{"compound": "Ba4CdTe5", "space_group": "I4/mmm, #139", "system": "lattice parameters set to Ba4SrTe5 values", "method": "HSE06", "lowest optical phonon at the zone centre (negative if imaginary) [cm⁻¹]": -88.62}
{"compound": "antimony phosphate", "space_group": "Cmcm, #63", "method": "MACE-MPA-0 (machine-learned potential)", "volume [Å³/atom]": 15}
{"compound": "Pt3Pd", "space_group": "I4/mmm, #139", "system": "+1.5% equibiaxial strain in (001)", "method": "PET-OMAD-S (machine-learned potential)", "lowest optical phonon at the zone centre (negative if imaginary) [cm⁻¹]": 115.2}
{"compound": "Zr2PdGe", "space_group": "P4/mmm", "method": "HSE06", "theoretical band gap [eV]": 0.0}
{"compound": "NaSrCdBi", "space_group": "F-43m, #216", "method": "rev-vdW-DF2", "volume [Å³/atom]": 31}
{"compound": "α-PbO2-type tin dioxide", "space_group": "Pbcn, #60", "measured": "SnO2 (P42/mnm): volume = 11.92 Å³/atom (diffraction)", "method": "r²SCAN+D3(BJ)-ATM", "volume [Å³/atom]": 12}
{"compound": "MnPd2", "space_group": "C2/m", "method": "PBEsol", "remark": "not the ground state", "volume [Å³/atom]": 14}
{"compound": "Ga2Al3N5", "space_group": "R3m", "method": "PBEsol", "energy of formation [eV/atom]": -1.1}